{"compound": "Sr2La2NiW2O12", "space_group": "R-3m, #166", "method": "BLYP", "magnetic moment [μB/atom]": 0.11, "observed": "Sr2La2NiW2O12 (R-3): saturation moment per atom 0.1016 μB (powder, 2 K, SQUID saturation magnetization)"}
{"compound": "La3FeGaS7", "space_group": "P6_3, #173", "system": "spins alternating (0001) planes", "method": "DFT (PBEsol)", "magnetic moment [μB/atom]": 0.00}
{"compound": "U3ReO12", "space_group": "Im-3m, #229", "system": "+0.75% biaxial strain in the (110) plane", "method": "DFT (PBEsol)", "magnetic moment [μB/atom]": 0.05}
{"compound": "FeNi9Zn2", "space_group": "P4/mmm", "method": "rSCAN", "magnetic moment [μB/atom]": 0.64}
{"compound": "FePd2", "space_group": "Pnma, #62", "method": "DFT (PBEsol)", "magnetic moment [μB/atom]": 1.25}
{"compound": "C6H16CoN10O8", "space_group": "P-1", "system": "+3.6% biaxial strain in the (001) plane", "method": "r2SCAN+rVV10", "magnetic moment [μB/atom]": 0.07}
{"compound": "CoAu5", "space_group": "Cmmm, #65", "method": "N12", "remark": "not the ground state", "magnetic moment [μB/atom]": 0.25}
{"compound": "FeCo3Si2", "space_group": "C2/m, #12", "system": "at 2.5 GPa", "method": "HSE12s", "magnetic moment [μB/atom]": 1.17}
{"compound": "TiCo4Ir", "space_group": "F-43m", "method": "WC", "magnetic moment [μB/atom]": 1.00}
{"compound": "ScCo2Ga", "space_group": "Cmcm", "system": "on the lattice of ScPt2Ga", "method": "HSE12s", "magnetic moment [μB/atom]": 0.77, "observed": "unstrained ScCo2Ga (Fm-3m): saturation moment per atom 0.125 μB (at 4.2 or 5 K)"}
{"compound": "CoPt2Ni9", "space_group": "P-3m1, #164", "system": "-0.5% biaxial strain in the (0001) plane", "method": "r2SCAN meta-GGA", "magnetic moment [μB/atom]": 0.81}
{"compound": "Fe2NiZnC", "space_group": "P4/mmm", "system": "on the lattice of Fe2NiZnN", "method": "WC", "magnetic moment [μB/atom]": 0.61}